Calculated properties

| Formula | Space group | System | Theory | Remark | Calculated electronic band gap [eV] | experiment |
|---|---|---|---|---|---|---|
| (11-20)-oriented wurtzite GaP surface | - | t_film = 5.8 Å | GLLB-SC | - | 2.21 | GaP (P63mc): band gap = 2.19 eV (nanostructure, film, 10 K, photoluminescence excitation) |
| TlSbSn2O6 | #38 | - | AM05 | - | 0.87 | - |
| SnSiO4 | P-421m | - | HSE03 | - | 3.68 | - |
| Na5LiCl4Br2 | C2 | - | r²SCAN+D3(BJ) | - | 5.48 | - |
| (010)-oriented NbVO5 surface | #8 | t_film = 3.7 Å | r²SCAN+D3(BJ)-ATM | - | 2.63 | - |
| Al2In2P2AsSb | Pmm2 | - | PBE0 | - | 1.91 | - |
| InGa2Al3As2P4 | #1 | - | HSE06@PBE | - | 2.06 | - |
| BN | P-6m2 | sheet, 2 layers | rev-vdW-DF2 | - | 4.38 | BN (P-6m2): optical gap = 5.83 eV (film, 1 layer, UV-vis absorption) |
| CaZrO3 | #156 | - | PBEsol | - | 3.61 | - |
| 6R-PbI2 | R-3m | sheet, 2 layers | rev-vdW-DF2 | - | 2.39 | PbI2 (P63mc): optical gap = 2.58 eV (nanostructure, 3 layers, 3 nm, 4 K, exciton photoluminescence peak wavelength) |
| As2S3 | - | sheet | r²SCAN | - | 2.59 | - |
| In8Al3GaP12 | #1 | - | HSE06@PBE | - | 1.92 | - |
| matlockite-type SrFBr | #129 | - | PBEsol | - | 5.04 | - |
| Tl2ZnI3Cl | #4 | - | AM05 | - | 2.97 | - |
| CdS | #186 | - | WC | - | 1.20 | CdS (phase not stated): band gap = 2.43 eV (298 K, direct, bulk value) |
| Fe3Ni2 | - | (0001) film, ~8 Å thick ({111} of the parent cubic lattice), outermost Fe replaced by W | WC | - | 0.00 | - |
| zinc-blende InP | F-43m | - | revPBE+D3(BJ) | - | 0.87 | band gap = 1.42 eV (zincblende) |
| ordered Ba0.5Ca0.5ZrO3 | #123 | - | HSE06@PBE | - | 5.07 | - |
| (100)-oriented AgCuIn4 surface | #97 | t_film = 6.8 Å | AM05 | - | 0.00 | - |
| YScAlN3 | #15 | - | PBEsol | - | 0.46 | - |
| (11-20)-oriented ordered Ga0.5Al0.5N surface | #160 | t_film = 6.3 Å | r²SCAN | - | 2.44 | - |
| (001)-oriented CoNiGeSi surface | #11 | t_film = 5.8 Å | PBE | - | 0.00 | - |
| (11-20)-oriented NiP2O6 surface | #162 | t_film = 9.0 Å | PBEsol | not the ground state; doubtful | 0.93 | - |
| LiGaSe2 | #160 | - | HSE06 | - | 0.82 | LiGaSe2 (Pna21): band gap = 3.65 eV (single crystal, 298 K) |